Simulation summary

- Heusler Ni2TiGa (Fm-3m): optB86b-vdW spin magnetic moment μS on the nickel atom 0.00 μB, spin magnetic moment μS on the titanium atom 0.00 μB
- austenitic GaMnNi₂: PBE0 spin magnetic moment μS on the nickel atom 1.01 μB, spin magnetic moment μS on the manganese atom 4.04 μB [experiment: ordered moment = 0.24 μB (L2_1, for Ni, extrapolated to 0 K by fit, polarised neutron scattering), ordered moment = 2.27 μB (for Mn, 230 K, Mn on Mn site)]
- Ni₃P (I4̄): revPBE+D3 spin magnetic moment μS on the nickel atom 0.00 μB
- L12 AlNi₃: MS2 spin magnetic moment μS on the nickel atom 0.41 μB [experiment: ordered moment = 0.075 μB (cubic Cu3Au type (L1_2), for Ni, magnetisation)]